First-principles data

Q: What does r²SCAN+D3(BJ) give for CaPt2GaGe (I4mm)?
A: The electronic DOS in a window of about ±0.2 eV centered on the Fermi energy is 0.482 states/eV per atom.

Task: estimate the PET-MAD-S 1.6 (machine-learned potential) result for NiPtPd8Bi2 (C2/m) (under an applied pressure of 4.5 GPa).
Answer: lowest q = 0 optical phonon frequency ν_opt (minus sign if imaginary) 69.12 cm-1

Q: What does DFT (LDA) give for FeRh3Al2 (P4/mmm) (+1.5% uniaxial deformation along [100])?
A: The net magnetic moment μ is 0.67 μB per atom.

Q: What does vdW-DF2 give for LaCu2Al (R-3m)?
A: The formation energy is -0.39 eV/atom.

Q: What does PET-OMAD-S (machine-learned potential) give for YIn2BiSeS3 (Pm)?
A: The bulk elastic modulus is 40 GPa.

Q: What does LAK give for Ti3Cu2Zn (P4/mmm)?
A: The net magnetic moment μ is 0.42 μB per atom.

Task: estimate the r²SCAN+rVV10 result for Ba6HfO8 (Fm-3m).
Answer: computed band-gap energy 2.67 eV

Q: What does DD-r²SCANH give for CdSc2Se4 (P-42m)?
A: The computed band-gap energy is 3.28 eV.

Task: estimate the PET-OMAD-S (machine-learned potential) result for Sr4GeS5 (I4/mmm).
Answer: elastic stiffness coefficient c44 22.67 GPa, polycrystalline Poisson's ratio ν (Hill average) 0.252, longitudinal wave speed c_L in a polycrystal 5.056 km/s, S-wave velocity of the polycrystalline material 2.913 km/s and Debye temperature Θ_D from the average sound velocity 328.0 K

Task: estimate the PBEsol+DMFT result for TiSnS2Se2 (Pm) (under an applied pressure of 6 GPa).
Answer: max. long-lived d moment (PM state) 0.026 Bohr magnetons, maximum equal-time d-shell moment 1.452 Bohr magnetons and quasiparticle mass enhancement 1.031

Task: estimate the SCAN result for MgZn3Se2STe (Cm).
Answer: computed smallest direct gap 1.649 eV

Task: estimate the DFT-PBEsol result for Sr2CaBN3 (P4/mmm) (remark: doubtful: two programs disagree under PBEsol).
Answer: lowest q = 0 optical phonon frequency ν_opt (minus sign if imaginary) 30.54 cm-1

Q: What does DFT-PBEsol give for AlB2-type vanadium diboride (+3% [0001] uniaxial strain, lateral dimensions fixed)?
A: The lowest q = 0 optical phonon frequency ν_opt (minus sign if imaginary) is 460.8 cm-1.

Task: estimate the DFT-r2SCAN result for Ag2GeTe2S (Cmc21) (under an applied pressure of 1 GPa).
Answer: V/N 27.4 Å³/atom

Task: estimate the TASK result for Cs2GeF2Cl4 (I4/mmm).
Answer: effective mass of electrons 1.14 m0

Measurements on ZrRu (Pm-3m) find a = 3.253 Å (diffraction).
Task: estimate the DFT-r2SCAN result for B2 ZrRu (Pm-3m).
Answer: lattice parameter along the a axis 3.259 Å, density 9.223 g/cm³, mean distance to the closest neighbouring atom 2.823 Å and mean bond length at the Zr site for 8-fold coordination 2.823 Å

Task: estimate the DFT-r2SCAN result for Ge3As4 (P-43m) (remark: doubtful).
Answer: κ_l,avg (300 K) 13.22 W/m·K and directionally averaged lattice thermal conductivity at 300 K without isotope scattering 13.85 W/m·K

Q: What does r²SCAN+SOC give for Be3ZnSe3Te (Pm)?
A: The V/N is 19.9 Å³/atom.

Q: What does DFT (LDA) give for Zn2HfO4 (Imma) (remark: doubtful: it includes the strain energy of another functional's geometry)?
A: The formation energy is -2.52 eV/atom.

Task: estimate the MN15-L result for Li2HgSiTe4 (I-42m).
Answer: effective mass of electrons 0.16 m0

Task: estimate the MACE-MPA-0 (machine-learned potential) result for Zr2TaC2N (I4/mmm).
Answer: elastic stiffness coefficient c44 153.7 GPa, polycrystalline Poisson's ratio ν (Hill average) 0.241, longitudinal wave speed c_L in a polycrystal 7.601 km/s, S-wave velocity of the polycrystalline material 4.439 km/s and Debye temperature Θ_D from the average sound velocity 636.3 K

Task: estimate the optB86b-vdW result for CdMgSSe (P3m1).
Answer: formation energy -1.00 eV/atom

Task: estimate the r²SCAN+D3(BJ) result for Ga2Se2S3 (C2/m).
Answer: direction-averaged hole mass m_h (harmonic mean) 0.365 m0 and highest phonon frequency at q = 0 for the cell used in the calculation 362.2 cm-1

Q: What does DFT (LDA) give for AuZn2Al6 (P-62m)?
A: The V/N is 16.0 Å³/atom.